DFT results

Formula  Symmetry  Case  Method  Remark  Atomic volume [Å^3/atom]  experiment
SnPbGe3Si  Cc  -  r2SCAN meta-GGA  -  27.0  -
magnesium lead chloride Mg₂PbCl₆  P3̄1m, no. 162  biaxially strained by +1.5% in the (0001) plane  PET-OMAD-S (machine-learned potential)  -  25.0  -
Ni2In3Bi  Fmm2  -  HSE06 hybrid DFT  -  19.2  -
MgHg₃S₂Se₂  R3m, no. 160  -  r2SCAN meta-GGA  -  21.7  -
CoPtF6  P-31c  -  MACE-MPA-0 (machine-learned potential)  -  12.9  CoPtF6 (R-3): volume 12.46 Å³/atom (diffraction)
CClF₃  Cmc2₁, no. 36  at a pressure of 2 GPa  rVV10  -  13.6  -
NiCd3  Pm-3m  -  r2SCAN meta-GGA  -  17.6  -
intermetallic VCuSn₂  P4/mmm, no. 123  -  PET-OMat-S (machine-learned potential)  not the ground state  18.2  -